With r²SCAN+rVV10, we obtain for CaPo4Y2 in P2/m, no. 10 a K0 of 34 GPa.
With r²SCAN+U, we obtain for FFeO3Ti in Cc, no. 9 a K0 of 180 GPa.
Calculations on AlF6FeO6W2 in R3, no. 146 with r²SCAN+U+rVV10 yield a K0 of 42 GPa.
With GGA-PBEsol, we obtain for FeSiW in F-43m, no. 216 a K0 of 251 GPa.
With r²SCAN, we obtain for Mn3Pd12Ta in P4/mmm, no. 123 a K0 of 173 GPa.
With r²SCAN+U, we obtain for Cu2O3Tc in C2/m, no. 12 a K0 of 131 GPa.
Calculations on FeRhIn6 in Pmn21 with GGA-PBEsol yield a K0 of 87 GPa.
Calculations on CrMo3PtRh11 in Pmm2, no. 25 with r²SCAN yield a K0 of 278 GPa.
With r²SCAN+U, we obtain for O4RuW in P-421m, no. 113 a K0 of 278 GPa.
With r²SCAN, we obtain for GeRe9 in Amm2, no. 38 a K0 of 362 GPa.
Calculations on AsIrZr in Pnma, no. 62 with r²SCAN+rVV10 yield a K0 of 213 GPa.
With r²SCAN+U, we obtain for Fe4O12PbV2 in R3m, no. 160 a K0 of 135 GPa.
Calculations on O4RuSi in I41md, no. 109 with r²SCAN yield a K0 of 283 GPa.
With r²SCAN+U, we obtain for Fe3O4 in C2/m, no. 12 a K0 of 172 GPa. In the lab, Fe3O4 (magnetite, Fd-3m) shows a bulk modulus of 181 GPa (single crystal, isothermal, diamond anvil cell XRD).
Calculations on Nd5Co7BH9 in P4/nmm with r²SCAN yield a K0 of 93 GPa.
Calculations on Cs3SiH3I2 in P3m1 with r²SCAN yield a K0 of 12 GPa.
With r²SCAN+U, we obtain for double perovskite CaMnO6Ti2 in P42mc, no. 105 a K0 of 186 GPa.
With r²SCAN, we obtain for As4Pd in P21/c, no. 14 a K0 of 80 GPa.
Calculations on CsCuS in Cmcm, no. 63 with r²SCAN+rVV10 yield a K0 of 20 GPa.
Calculations on ThMnSi2 in Cmcm with r²SCAN yield a K0 of 102 GPa.
With r²SCAN, we obtain for V2W2O9 in R-3c a K0 of 202 GPa.
With r²SCAN, we obtain for C7Re10W2 in P63/mmc, no. 194 a K0 of 420 GPa.
Calculations on MnAuSn in F-43m with r²SCAN yield a K0 of 91 GPa.
With r²SCAN, we obtain for Ge in I41/a, no. 88 a K0 of 64 GPa. When Ge (diamond cubic, Fd-3m) is measured, the bulk modulus is 77 GPa.